DFT results

According to r²SCAN+D3(BJ), SiS2-type BeCl2 has an orientationally averaged effective hole mass (harmonic average) of 2.853 m0. At the DFT-LDA level, GeSb2Se4 [I-4m2] (at 4 GPa) shows a cell volume per atom of 23.4 Å³/atom. According to rigid-ion Morse (force field), GeSi2O6 [C2] ((100) in-plane biaxial strain of +1%) has an E(ε) − E(0) of 0.538 meV per atom and a ⟨σ∥⟩ (tension positive) of 0.643 GPa. According to GFN1-xTB (tight binding), W6Nb [C2/m] ((001) in-plane biaxial strain of +2%) has a cell volume per atom of 17.2 Å³/atom. At the DFT-LDA level, Mg2Sc [I41/amd] shows a D(E) averaged from about 0.4 eV below to about 0.4 eV above EF of 0.842 states/eV per atom. As measured, LiCl (Fm-3m) has an optical gap of 8.6 eV (lowest absorption peak). According to HSE06@PBE, B2 LiCl has a calculated bandgap energy of 5.68 eV. At the GGA-PBEsol level, YAl3N4 [Pm] (on the lattice of InAl3N4) shows a calculated minimum direct energy gap of 3.238 eV. At the GGA-PBE level, AgZnPt2 [P4/mmm] ((001) in-plane biaxial strain of -3%) (remark: doubtful) shows a D(E) averaged from about 0.2 eV below to about 0.2 eV above EF of 0.541 states/eV per atom, an average Fermi velocity of 5.001 10⁵ m/s and an E(ε) − E(0) of 17.57 meV per atom. According to GW (G0W0@PBE), Na3LiS4 [P-3m1] (+2.4% biaxial strain in the (0001) plane) has a calculated bandgap energy of 3.00 eV. At the GGA-PBEsol level, Ca3SiSe [Imma] (-3% (001) biaxial strain, out-of-plane dimension fixed) shows an orientationally averaged effective hole mass (harmonic average) of 0.559 m0, an E(ε) − E(0) of 12.89 meV per atom and a ⟨σ∥⟩ (tension positive) of -2.458 GPa. At the GGA-PBEsol level, MnCo [R-3m] (+3.6% [11-20]/[0001] shear strain) (remark: doubtful) shows a net magnetic moment μ of 0.00 μ_B/atom. According to GGA-PBEsol, Pb2ZrTiO6 [I4/m] (-1% biaxial strain in the (110) plane) has a cell volume per atom of 12.8 Å³/atom. According to SevenNet-l3i5 (machine-learned potential), PbZnEr [F-43m] (remark: not the ground state) has a bulk modulus B of 65 GPa. At the GGA-PBE level, Cr2TiGe6 [C222] ((001) in-plane biaxial strain of -1.5%) shows a unit-cell edge length a of 4.755 angstrom, a b-axis length of 8.187 angstrom, a cell parameter along the c axis of 6.717 angstrom, a mass per unit volume of 7.464 g cm⁻³, an avg. NN distance rNN of 2.592 angstrom and a minimum first-shell distance around Ge of 2.567 angstrom. According to GGA-PBE, PbCuCoFe [F-43m] has an E_form of 0.39 eV/atom. At the GGA-PBE level, ordered AlP0.5As0.5 [Cm] shows a calculated minimum direct energy gap of 1.746 eV. At the EAM (force field) level, Ni2CoFe2 [I4mm] shows a bulk modulus B of 148 GPa. At the HSE06@PBE level, Al2GaB3N6 [Amm2] (at 1 GPa) shows a calculated minimum direct energy gap of 3.553 eV. According to GGA-PBEsol, perovskite MgNaF3 [Pnma] (+2.25% (001) biaxial strain, out-of-plane dimension fixed) has a calculated bandgap energy of 6.55 eV. According to rev-vdW-DF2, ordered W0.5Mo0.5Se0.5S0.5Te [P3m1] (ε_[11-20] = +1.6%, uniaxial) has a unit-cell edge length a of 3.388 angstrom, a cell parameter along the c axis of 13.28 angstrom, a mass per unit volume of 8.051 g cm⁻³, an avg. NN distance rNN of 2.570 angstrom, a minimum first-shell distance around Mo of 2.439 angstrom and a maximum distance from Mo to its first-shell neighbors of 2.734 angstrom. Experimentally, Pd3Mn (I4/mmm) has an ordered moment of 4.1 μB (long-period Cu3Au-type superlattice, powder, for Mn, neutron diffraction). At the GGA-PBE level, ZrAl3-type Pd3Mn shows a D(E) averaged from about 0.2 eV below to about 0.2 eV above EF of 0.867 states/eV per atom, a spin polarisation of the electronic states near the Fermi level of -5.43 % and a largest local spin magnetic moment μ_spin of 3.964 Bohr magnetons. At the PET-OMat-S (machine-learned potential) level, Ba2PCl [R-3m] (ε_[1-100] = +4.5%, uniaxial) shows an E(ε) − E(0) of 9.825 meV per atom and a uniaxial stress (tension positive) of 1.955 GPa. According to PBE+D3(BJ), Mo2WNbSe8 [P3m1] ((0001) in-plane biaxial strain of -2%) has a unit-cell edge length a of 3.247 angstrom, a cell parameter along the c axis of 25.56 angstrom, a mass per unit volume of 7.828 g cm⁻³, an avg. NN distance rNN of 2.534 angstrom, a minimum first-shell distance around W of 2.530 angstrom and a maximum distance from W to its first-shell neighbors of 2.530 angstrom. When Cu (Fm-3m) is measured, the longitudinal speed of sound is 4700 m/s (typical value), the transverse speed of sound is 2270 m/s, or 2.27 km/s (298 K, rolled) and the Debye temperature is 315 K (3-layer polytype, calorimetric, Debye curve matched to heat capacity at half of 3R). According to PET-MAD-S 1.6 (machine-learned potential), Cu has a longitudinal acoustic velocity (polycrystalline average) of 4.554 km s⁻¹, a polycrystalline transverse sound velocity of 2.192 km s⁻¹ and a Debye temperature from elastic constants of 325.5 K.